## Sn7C in Pmm2
MS0 results
calculated bandgap: 0.0 eV

## GaAl$_2$As$_3$ in No. 156, on the lattice of GaAl2P3
WC results
reciprocal of the direction-averaged inverse hole effective mass: 0.216 m_e

## PuSi$_2$ (plutonium disilicide) in No. 191
rMS-RPBEl results
remark: not the ground state
V/N: 18 Å³/atom
measured: PuSi2 (I41/amd): volume = 17.99 Å³/atom (diffraction)

## PtPdSe$_3$S in No. 1
rev-vdW-DF2 results
remark: doubtful: it relaxed to a cell whose proportions differ from the given one's by over 8%
V/N: 22 Å³/atom

## PbTiAs$_2$O$_8$ in No. 12
GGA-PBEsol results
calculated bandgap: 2.1 eV

## Zr$_3$Pt$_2$Se$_{10}$ in No. 12
rev-vdW-DF2 results
E$_f$: -0.9 eV per atom

## In7Te10 in R32
r²SCAN results
reciprocal of the direction-averaged inverse hole effective mass: 3.054 m_e

## KRuO$_3$ in No. 14, +1% biaxial strain in the (001) plane, other dimensions held
HSE results
remark: doubtful: two programs disagree under PBEsol
largest local spin magnetic moment μ$_{spin}$: 0.492 μB

## Ta$_2$VSiC$_4$ in No. 156
HSE results
density of electronic states g(E) within roughly 0.2 eV on either side of the Fermi level: 0.155 states/eV per atom

## NbAl$_8$ in No. 139
r²SCAN results
V/N: 16 Å³/atom

## YLuO$_3$ in No. 62, +3% biaxial strain in the (100) plane
GGA-PBEsol results
reciprocal of the direction-averaged inverse hole effective mass: 0.975 m_e
total energy per atom referenced to zero strain: 17.83 meV per atom
average of the two in-plane principal stresses (tension taken as positive): 7.182 GPa

## W$_5$Co in No. 65
GGA-PBEsol results
V/N: 15 Å³/atom

## half-Heusler HfPtPb
GGA-PBEsol results
V/N: 22 Å³/atom

## AlB2-type niobium diboride, +1.2% biaxial strain in the (10-10) plane
HSE results
density of electronic states g(E) within roughly 0.2 eV on either side of the Fermi level: 0.278 states/eV per atom
Fermi-surface average of v$_F$: 10.25 10⁵ m/s
total energy per atom referenced to zero strain: 5.588 meV per atom
average of the two in-plane principal stresses (tension taken as positive): 8.299 GPa

## Zn$_3$S$_2$Te in No. 186
AM05 results
E$_f$: -0.5 eV per atom

## RbCdBiBr$_6$ in No. 149
HSE results
B$_0$: 12 GPa

## CaZnSeTe in No. 160
r²SCAN results
lowest optical phonon frequency at Γ (imaginary shown as negative): 26.06 1/cm

## Ni$_8$B$_3$C in No. 89, -1.2% biaxial strain in the (110) plane
SevenNet-l3i5 (machine-learned potential) results
total energy per atom referenced to zero strain: 3.122 meV per atom
average of the two in-plane principal stresses (tension taken as positive): -4.887 GPa

## BaTi$_2$AlO$_6$ in No. 8, +1% uniaxial strain along [001]
r²SCAN results
V/N: 11 Å³/atom

## TiTeSe$_2$ in No. 6, +3.6% uniaxial strain along [100]
HSE06+D3(BJ) results
calculated bandgap: 0.0 eV

## carbon dioxide-III in No. 64, at 2 GPa
PBEsol+D3 results
effective mass of electrons: 1.35 m_e

## Sc$_3$In$_2$Al$_2$N$_7$ in No. 160
PET-OMAD-S (machine-learned potential) results
E$_f$: -1.2 eV per atom

## Bi$_4$Sn$_3$O$_{12}$ in No. 139
GW (G0W0 from PBEsol) results
calculated minimum vertical band gap: 3.179 eV

## In$_2$AlP$_2$As in No. 139
GGA-PBEsol results
calculated bandgap: 0.0 eV